Computed values

IOsTh (P63/mmc, hexagonal) by r2SCAN+rVV10 (remark: the magnetic order is undecided) => largest site-resolved magnetic moment 0.20 μ_B, saturation magnetic polarisation Js 0.07 T, magnitude of the spin polarization at the Fermi level 16 %, energy gain of the FM state over the most stable alternative spin configuration 2 meV per magnetic atom
KFeSe2 (C2/c) by r2SCAN+rVV10 => largest site-resolved magnetic moment 3.31 μ_B, saturation magnetic polarisation Js 0.00 T; vs expt.: ordered moment = 3 μB (powder, for Fe, neutron diffraction)
Cl2Co2O5Sr3 (Immm, orthorhombic) by DFT-PBE => largest site-resolved magnetic moment 1.96 μ_B, saturation magnetic polarisation Js 0.00 T, magnitude of the spin polarization at the Fermi level 0.0 %, energy gain of the FM state over the most stable alternative spin configuration -91 meV per magnetic atom
SrMnCl4 (I41/a) by r2SCAN+U => largest site-resolved magnetic moment 4.39 μ_B, saturation magnetic polarisation Js 0.00 T, energy gain of the FM state over the most stable alternative spin configuration -2 meV per magnetic atom
BrCrMnTe2 (Pnma, orthorhombic) by r2SCAN+rVV10 => largest site-resolved magnetic moment 4.41 μ_B, saturation magnetic polarisation Js 0.71 T, energy gain of the FM state over the most stable alternative spin configuration 32 meV per magnetic atom
CaEu2H6 (P-6, hexagonal) by DFT-r2SCAN => largest site-resolved magnetic moment 6.60 μ_B, saturation magnetic polarisation Js 1.42 T, energy gain of the FM state over the most stable alternative spin configuration 10 meV per magnetic atom
manganese(III) oxide (R-3, rhombohedral) by r2SCAN+U+rVV10 => largest site-resolved magnetic moment 4.04 μ_B, saturation magnetic polarisation Js 0.00 T, energy gain of the FM state over the most stable alternative spin configuration -21 meV per magnetic atom; vs expt.: Mn2O3 (Pbca): ordered moment = 3.5 μB (for Mn, 2 K, neutron powder diffraction)
AsO8TaV2 (Imm2, orthorhombic) by DFT-r2SCAN => largest site-resolved magnetic moment 1.44 μ_B, saturation magnetic polarisation Js 0.00 T, energy gain of the FM state over the most stable alternative spin configuration -4 meV per magnetic atom
Cl6K2Pu (C2/m, monoclinic) by r2SCAN+rVV10 (remark: the magnetic order is undecided) => largest site-resolved magnetic moment 3.85 μ_B, saturation magnetic polarisation Js 0.18 T, energy gain of the FM state over the most stable alternative spin configuration 0.0 meV per magnetic atom
Sc3VH11 (P4/mmm) by DFT-r2SCAN => largest site-resolved magnetic moment 1.48 μ_B, saturation magnetic polarisation Js 0.00 T, magnitude of the spin polarization at the Fermi level 0.0 %, energy gain of the FM state over the most stable alternative spin configuration -169 meV per magnetic atom
Eu4Pt3Rh (Pmm2, orthorhombic) by DFT-r2SCAN => largest site-resolved magnetic moment 6.68 μ_B, saturation magnetic polarisation Js 1.65 T, magnitude of the spin polarization at the Fermi level 93 %, energy gain of the FM state over the most stable alternative spin configuration 5 meV per magnetic atom
MnWO4 (I41md) by PBE+U => largest site-resolved magnetic moment 4.10 μ_B, saturation magnetic polarisation Js 0.00 T, energy gain of the FM state over the most stable alternative spin configuration -4 meV per magnetic atom; vs expt.: MnWO4 (wolframite, monoclinic P2/c): ordered moment = 4.5 μB (for Mn, 9 K, neutron diffraction)
HfFeRu2 (Fm-3m) by DFT-r2SCAN => largest site-resolved magnetic moment 3.40 μ_B, saturation magnetic polarisation Js 0.83 T, magnitude of the spin polarization at the Fermi level 57 %, energy gain of the FM state over the most stable alternative spin configuration 33.2 meV per magnetic atom
MnFe3B (Pmmn) by DFT-r2SCAN => largest site-resolved magnetic moment 2.83 μ_B, saturation magnetic polarisation Js 2.23 T, magnitude of the spin polarization at the Fermi level 37 %, energy gain of the FM state over the most stable alternative spin configuration 5 meV per magnetic atom
FeMn2RbS4 (P2, monoclinic) by DFT-r2SCAN => largest site-resolved magnetic moment 4.08 μ_B, saturation magnetic polarisation Js 0.27 T
trirutile-type nickel tantalate by DFT-PBE => largest site-resolved magnetic moment 1.55 μ_B, saturation magnetic polarisation Js 0.00 T, energy gain of the FM state over the most stable alternative spin configuration -14 meV per magnetic atom; vs expt.: ordered moment = 1.6 μB (for Ni, 1.5 K, neutron powder diffraction)
Cu3LaO12V4 (Im-3, cubic) by DFT-r2SCAN => largest site-resolved magnetic moment 0.87 μ_B, saturation magnetic polarisation Js 0.12 T, magnitude of the spin polarization at the Fermi level 100 %
GdIrSi (Pnma, orthorhombic) by DFT-r2SCAN => largest site-resolved magnetic moment 7.08 μ_B, saturation magnetic polarisation Js 1.54 T, magnitude of the spin polarization at the Fermi level 14 %, energy gain of the FM state over the most stable alternative spin configuration 1 meV per magnetic atom
Ni6O8Zn (Cmmm, orthorhombic) by r2SCAN+U => largest site-resolved magnetic moment 1.66 μ_B, saturation magnetic polarisation Js 0.00 T, energy gain of the FM state over the most stable alternative spin configuration -80.8 meV per magnetic atom
neptunium dioxide (Fm-3m, cubic) by DFT-r2SCAN => largest site-resolved magnetic moment 2.69 μ_B, saturation magnetic polarisation Js 0.87 T, energy gain of the FM state over the most stable alternative spin configuration 11.9 meV per magnetic atom
CoRh2O4 (Fd-3m) by r2SCAN+U => largest site-resolved magnetic moment 2.48 μ_B, saturation magnetic polarisation Js 0.00 T, energy gain of the FM state over the most stable alternative spin configuration -6 meV per magnetic atom; vs expt.: ordered moment = 3.11 μB (cubic spinel, for Co, 4 K, neutron powder diffraction)
Co2Ni15Y2 (P63/mmc, hexagonal) by DFT-r2SCAN => largest site-resolved magnetic moment 1.95 μ_B, saturation magnetic polarisation Js 0.57 T, magnitude of the spin polarization at the Fermi level 72 %, energy gain of the FM state over the most stable alternative spin configuration 18 meV per magnetic atom
AlNa2NiO4 (C2/m, monoclinic) by r2SCAN+U => largest site-resolved magnetic moment 1.00 μ_B, saturation magnetic polarisation Js 0.00 T, energy gain of the FM state over the most stable alternative spin configuration -3 meV per magnetic atom
FeOs3Zr2 (R-3m, rhombohedral) by DFT-PBE => largest site-resolved magnetic moment 1.88 μ_B, saturation magnetic polarisation Js 0.18 T, magnitude of the spin polarization at the Fermi level 31 %, energy gain of the FM state over the most stable alternative spin configuration 6 meV per magnetic atom
Cl4CoCs (I41/a, tetragonal) by r2SCAN+U+rVV10 => largest site-resolved magnetic moment 2.86 μ_B, saturation magnetic polarisation Js 0.00 T, energy gain of the FM state over the most stable alternative spin configuration -4 meV per magnetic atom
MnNiPt (Pmma) by DFT-PBE => largest site-resolved magnetic moment 3.58 μ_B, saturation magnetic polarisation Js 0.00 T, magnitude of the spin polarization at the Fermi level 0.0 %, energy gain of the FM state over the most stable alternative spin configuration -97 meV per magnetic atom
VO(OH) (Pmn21) by DFT-r2SCAN => largest site-resolved magnetic moment 1.54 μ_B, saturation magnetic polarisation Js 0.71 T, energy gain of the FM state over the most stable alternative spin configuration 18 meV per magnetic atom
EuHfO3 (Imma, orthorhombic) by DFT-r2SCAN (remark: the magnetic order is undecided) => largest site-resolved magnetic moment 6.72 μ_B, saturation magnetic polarisation Js 1.20 T, energy gain of the FM state over the most stable alternative spin configuration 1 meV per magnetic atom
Ac2NiFeO6 (Fm-3m) by DFT-r2SCAN => largest site-resolved magnetic moment 3.29 μ_B, saturation magnetic polarisation Js 0.00 T, magnitude of the spin polarization at the Fermi level 0.0 %, energy gain of the FM state over the most stable alternative spin configuration -13.5 meV per magnetic atom
Ni2V2O7 (C2/m) by r2SCAN+U => largest site-resolved magnetic moment 1.70 μ_B, saturation magnetic polarisation Js 0.00 T, energy gain of the FM state over the most stable alternative spin configuration -1 meV per magnetic atom
NaTiSi2O6 (C2/c) by r2SCAN+U => largest site-resolved magnetic moment 0.71 μ_B, saturation magnetic polarisation Js 0.00 T, energy gain of the FM state over the most stable alternative spin configuration -1 meV per magnetic atom
Cl6CrCs2In (Fm-3m, cubic) by r2SCAN+U+rVV10 => largest site-resolved magnetic moment 2.91 μ_B, saturation magnetic polarisation Js 0.00 T, energy gain of the FM state over the most stable alternative spin configuration -28 meV per magnetic atom